First-principles data

We ran DFT (PBEsol) on tetragonal MnFe2Co3 [P4/mmm] ((110) in-plane biaxial strain of -2.4%) and found that its density of states within about 0.2 eV of the Fermi level is 0.667 states/eV per atom, its spin polarisation near the Fermi level is 10.57 %, its largest spin moment on one atom is 2.873 μB, its energy relative to the unstrained cell is 19.29 meV/atom and its mean in-plane stress, positive in tension is -11.81 GPa. When RbRaF6 [Pm-3] (-1% uniaxial strain along [001]) is calculated with PET-MAD-S 1.6 (machine-learned potential) (remark: doubtful: the cells may differ in a second way, such as a distortion that only some of them made, so their differences needn't come from the stated change; without LO-TO splitting), the top optical phonon is 263 cm⁻¹. We ran MEAM (force field) on omega-Ti (under uniaxial strain of -1.5% in the [0001] direction) and found that its volume is 17.6 Å³ per atom. In the lab, unstrained Ti (P63/mmc) shows a volume of 17.66 Å³/atom (diffraction). When orthorhombic LaSeCl [Pmmn] is calculated with r2SCAN+rVV10+SOC, the mean electron mass is 1.59 electron masses.